(100)-oriented CdCa2AsSb surface (No. 36), t_film = 4.4 Å
functional: WC
ionisation energy: 3.41 eV

Ge7Si4C (No. 8), neutral Si monovacancy (site 3 of 4), 36-atom supercell
functional: PBEsol
average DOS within approximately ±0.4 eV of the Fermi level: 0.181 states/eV per atom

Sr2IrNiGa4 (Pm)
functional: LDA
average DOS within approximately ±0.4 eV of the Fermi level: 0.491 states/eV per atom

Nb4SbSe8 (No. 216)
functional: optB88-vdW
average DOS within approximately ±0.4 eV of the Fermi level: 0.660 states/eV per atom

Ca4Pt2Pd (R-3m), (10-11) surface, 8.3 Å film
functional: PBEsol
specific surface energy: 0.93 J m-2

Li2RbSbBr6 (No. 148)
functional: HSE06
calculated Eg (direct): 3.765 eV
directionally averaged hole effective mass (harmonic mean): 2.718 m_0

(110)-oriented Ga4Rh5Ta surface (No. 123), t_film = 6.2 Å
functional: PBEsol
workfunction: 4.71 eV

(010)-oriented magnesium telluride surface (No. 59), t_film = 21.0 Å
functional: HISS+SOC
calculated E_gap: 3.37 eV
measured: bulk MgTe (F-43m): band gap 3.6 eV

NiSrF4, (010)-oriented film, thickness t ≈ 7 Å (ordered-cell indices), Cl substitution at the outermost F sites
functional: HSE12s
ionisation energy: 8.95 eV

AuPd2Pt9 (No. 123), substitutional Zn on the Pt site (site 3 of 4), site fraction 1/36
functional: PBEsol
substitution energy: -1.21 eV

Co4Fe3 (No. 166), neutral Co monovacancy (site 1 of 2), 28-atom supercell
functional: HISS
average DOS within approximately ±0.4 eV of the Fermi level: 0.170 states/eV per atom
spin polarization ratio near the Fermi energy: 3.01 %
total spin magnetic moment of the cell: 62.81 μ_B
maximum site-projected spin moment: 3.316 μ_B

Al2Ni3PdHf2 (No. 115), neutral Al-on-Hf antisite, 32-atom supercell
functional: PBEsol
average DOS within approximately ±0.4 eV of the Fermi level: 0.595 states/eV per atom